* Ru2GeSi [P4/mmm], Al substituting for Ge, 1 in 8: GGA-PBEsol density of states within about 0.4 eV of the Fermi energy 0.191 states/eV per atom
* trigonal Pd2AgSn2 [P3m1], neutral vacancy on the Pd sublattice (V_Pd) (next to 3 Ag, 3 Pd and 5 Sn), 30-atom cell: rev-vdW-DF2 density of states within about 0.4 eV of the Fermi energy 0.340 states/eV per atom
* AlNi [C2/m]: vdW-DF-C09 density of states within about 0.4 eV of the Fermi energy 0.445 states/eV per atom
* trigonal Hf2NbN3 [P-3m1], Sb on the Nb site (Sb_Nb), 1 in 4: GGA-PBE density of states within about 0.4 eV of the Fermi energy 0.345 states/eV per atom
* rhombohedral ScNbC2 [R-3m], neutral interstitial O (O_i), 28-atom cell: LDA density of states within about 0.4 eV of the Fermi energy 0.206 states/eV per atom
* SnGe [R-3m]: GGA-PBE density of states within about 0.4 eV of the Fermi energy 0.204 states/eV per atom
* orthorhombic ordered LuAl0.5Ga0.5B4 [Amm2]: optB86b-vdW (remark: doubtful) density of states within about 0.4 eV of the Fermi energy 0.122 states/eV per atom
* Cu3Au-type VIr3: r2SCAN+rVV10 density of states within about 0.4 eV of the Fermi energy 0.581 states/eV per atom
* Sr3Fe2O5Br2 [I4/mmm]: PBE+D3(BJ) (remark: not the ground state) density of states within about 0.4 eV of the Fermi energy 0.340 states/eV per atom, spin polarization ratio near the Fermi energy -24.17 %, maximum local spin moment 2.946 μB; vs expt.: ordered moment = 4.08 μB (for Fe, 4 K, neutron powder diffraction)
* trigonal In2GaP2Bi [P3m1], Ge on the Bi site (Ge_Bi), 1 in 4: vdW-DF-cx density of states within about 0.4 eV of the Fermi energy 0.111 states/eV per atom
* orthorhombic TiW [Cmmm]: GGA-PBE density of states within about 0.4 eV of the Fermi energy 1.244 states/eV per atom
* rock salt ScSb [Fm-3m], neutral vacancy on the Sb sublattice (V_Sb), 32-atom cell: GGA-PBE density of states within about 0.4 eV of the Fermi energy 0.328 states/eV per atom
* monoclinic GeSi2C3 [Cm]: GFN1-xTB (tight binding) density of states within about 0.4 eV of the Fermi energy 0.235 states/eV per atom
* Ta2W3Mo [Cmm2]: RPBE density of states within about 0.4 eV of the Fermi energy 0.552 states/eV per atom
* tetragonal RuCuAl4 [P4/mmm], neutral Ru-on-Al antisite (Ru_Al), 24-atom cell: GGA-PBEsol density of states within about 0.4 eV of the Fermi energy 0.406 states/eV per atom
* Zr2W2C3 [R3m], Cl substituting for C (site 2 of 3), 1 in 12: LDA density of states within about 0.4 eV of the Fermi energy 0.389 states/eV per atom
* tetragonal Fe2PtNi [P4/mmm], Co on the Ni site (Co_Ni), 25% Co: GGA-PBEsol density of states within about 0.4 eV of the Fermi energy 0.828 states/eV per atom, spin polarization ratio near the Fermi energy -35.01 %, net spin magnetic moment per cell 26.76 μB, maximum local spin moment 2.759 μB
* tetragonal TaSiAs [P4/nmm], neutral Si-on-Ta antisite (Si_Ta), 24-atom cell: optB88-vdW density of states within about 0.4 eV of the Fermi energy 0.306 states/eV per atom
* trigonal PbSiGe2 [P3m1]: r2SCAN+SOC density of states within about 0.4 eV of the Fermi energy 0.117 states/eV per atom
* tetragonal CuCr2S4 [I4_1/amd], neutral vacancy on the Cu sublattice (V_Cu), 28-atom cell: GGA-PBEsol density of states within about 0.4 eV of the Fermi energy 0.451 states/eV per atom, spin polarization ratio near the Fermi energy 78.79 %, net spin magnetic moment per cell 19.19 μB, maximum local spin moment 2.695 μB
* tetragonal BaCu2PAs [I4mm]: GGA-PBEsol density of states within about 0.4 eV of the Fermi energy 0.457 states/eV per atom
* cubic FeNi3 [Fm-3m]: LDA density of states within about 0.4 eV of the Fermi energy 1.206 states/eV per atom, spin polarization ratio near the Fermi energy -40.25 %, maximum local spin moment 2.606 μB; vs expt.: FeNi3 (phase not stated): ordered moment = 2.91 μB (for Fe)
* FeB-type HfSi, Zr on the Hf site (Zr_Hf), 1 in 16: r²SCAN density of states within about 0.4 eV of the Fermi energy 0.256 states/eV per atom
* NbMoSe4 [P-3m1], neutral Se vacancy (site 1 of 4), 36-atom cell: GFN1-xTB (tight binding) density of states within about 0.4 eV of the Fermi energy 0.577 states/eV per atom